DFT results

formula, symmetry, case, experiment, method, result
cubic Br6IrK2, -, -, "a = 10.264 Å (single crystal, 200 K, single-crystal X-ray diffraction)", r2SCAN, unit cell dimension a 10.30 Å
AgAu4Ba2Zn3, C222, "Li(Zn) (4-fold site), 1 in 9", -, PBEsol, unit cell dimension a 6.523 Å; b 6.618 Å; unit cell dimension c 10.39 Å; ⟨d⟩ from the doped site to its 4 NNs 2.835 Å; change in average atomic volume 0.271 %
In3Ga2P4As, Cm, "Sn substituting for Ga (site 2 of 2), 1 in 6", -, r2SCAN, unit cell dimension a 13.56 Å; b 4.121 Å; unit cell dimension c 10.06 Å; ⟨d⟩ from the doped site to its 4 NNs 2.571 Å; change in average atomic volume 2.781 %
PtPd9Sn2, P4/mmm, "Pb substituting for Sn, 1 in 8", -, r2SCAN, unit cell dimension a 4.007 Å; unit cell dimension c 11.75 Å; ⟨d⟩ from the doped site to its 12 NNs 2.851 Å; change in average atomic volume 0.441 %
AlCoHgRh, F-43m, -, -, PBEsol, unit cell dimension a 6.112 Å; calculated density 11.33 g/cm3; average distance from each atom to its closest neighbor 2.647 Å; mean bond length at the Al site for 8-fold coordination 2.647 Å
CaPdAu, C2/m, -, -, r2SCAN, unit cell dimension a 9.553 Å; b 5.527 Å; unit cell dimension c 5.548 Å
CuInSSe, I212121, "Pb(Cu), 1 in 8", -, r2SCAN, unit cell dimension a 5.767 Å; b 5.752 Å; unit cell dimension c 11.59 Å; ⟨d⟩ from the doped site to its 4 NNs 2.851 Å; change in average atomic volume 5.239 %
B3Ca4LiN6, Im-3m, "Sb(Ca), 12.5% Sb", -, PBEsol, unit cell dimension a 7.119 Å; change in average atomic volume 2.879 %
GaAlBP3, Imm2, -, -, HSE06, unit cell dimension a 5.093 Å; b 15.93 Å; unit cell dimension c 3.594 Å; calculated density 3.222 g/cm3; average distance from each atom to its closest neighbor 2.200 Å; mean bond length at the P site for 4-fold coordination 2.242 Å
N5Nb3V2, P-6m2, "O(N) (next to 3 Nb and 3 V), 1 in 20", -, r2SCAN, unit cell dimension a 2.878 Å; unit cell dimension c 13.93 Å; ⟨d⟩ from the doped site to its 6 NNs 2.185 Å; change in average atomic volume 0.129 %
TiCuAl5, R3m, -, -, r2SCAN, unit cell dimension a 2.812 Å; unit cell dimension c 47.34 Å
Al6CoCu, Pmmm, -, -, r2SCAN, unit cell dimension a 2.757 Å; b 5.448 Å; unit cell dimension c 7.542 Å
TiNiAl6, C2/m, -, -, PBEsol, unit cell dimension a 9.040 Å; b 3.905 Å; unit cell dimension c 7.287 Å; calculated density 3.756 g/cm3; average distance from each atom to its closest neighbor 2.620 Å; lattice angle β of the conventional cell 112.6 °
N3WY, P21/m, "Hf(Y), 1 in 8", -, r2SCAN, unit cell dimension a 5.658 Å; b 3.597 Å; unit cell dimension c 7.855 Å; ⟨d⟩ from the doped site to its 6 NNs 2.224 Å; change in average atomic volume -2.255 %
BiC2V5Zr6, R3m, far pair, -, r2SCAN, unit cell dimension a 8.774 Å; unit cell dimension c 21.36 Å; minimum Bi–Bi separation 5.420 Å
CoPt3Cu4, C2, -, -, r2SCAN, unit cell dimension a 5.341 Å; b 14.69 Å; unit cell dimension c 3.705 Å; calculated density 14.25 g/cm3; average distance from each atom to its closest neighbor 2.579 Å; mean bond length at the Cu site for 12-fold coordination 2.646 Å
In3Te2, R-3m, -, -, PBEsol, unit cell dimension a 4.318 Å; unit cell dimension c 27.57 Å; calculated density 6.711 g/cm3; average distance from each atom to its closest neighbor 3.053 Å; shortest interatomic distance 3.031 Å
Al4Co2CuRu, I4/mmm, -, -, r2SCAN, unit cell dimension a 3.945 Å; unit cell dimension c 12.52 Å; calculated density 6.652 g/cm3; average distance from each atom to its closest neighbor 2.456 Å; shortest interatomic distance 2.413 Å
BFeTa, P-62m, -, "a = 5.984, c = 3.195 Å (ZrNiAl type, X-ray diffraction)", PBEsol, unit cell dimension a 5.906 Å; unit cell dimension c 3.176 Å; calculated density 12.86 g/cm3; average distance from each atom to its closest neighbor 2.251 Å; shortest interatomic distance 2.125 Å
Ag3SnSr2Zn4, C222, "Ga(Zn) (site 1 of 3), 1 in 12", -, r2SCAN, unit cell dimension a 6.264 Å; b 6.320 Å; unit cell dimension c 11.18 Å; ⟨d⟩ from the doped site to its 4 NNs 2.635 Å; change in average atomic volume 0.007 %
Cu7Pd5, C2/m, "Pt(Pd) (next to 10 Cu and 2 Pd), 20% Pt", -, r2SCAN, unit cell dimension a 11.10 Å; b 3.728 Å; unit cell dimension c 8.403 Å; ⟨d⟩ from the doped site to its 12 NNs 2.634 Å; change in average atomic volume 0.382 %
wurtzite-derived Mg2N3P, -, "Y(Mg), 1 in 16", -, HSE06, unit cell dimension a 9.797 Å; b 5.684 Å; unit cell dimension c 4.725 Å; ⟨d⟩ from the doped site to its 4 NNs 2.305 Å; change in average atomic volume 2.021 %
Ir2Si, Pnma, "Zn(Si), 1 in 8", -, r2SCAN, unit cell dimension a 5.272 Å; b 3.998 Å; unit cell dimension c 7.675 Å; ⟨d⟩ from the doped site to its 7 NNs 2.548 Å; change in average atomic volume 0.251 %
AlAuTi, -, "film with its surfaces parallel to the (11-20) planes, about 9 Å thick", -, PBEsol, unit cell dimension a 5.681 Å; b 7.637 Å; average distance from each atom to its closest neighbor 2.656 Å; distance between the outermost atomic planes 6.953 Å